{"compound": "Cu2NiZn", "space_group": "P4/mmm", "method": "PET-OMAD-S (machine-learned potential)", "volume [Å³/atom]": 11.4, "lab value": "volume 12.01 Å³/atom (diffraction)"}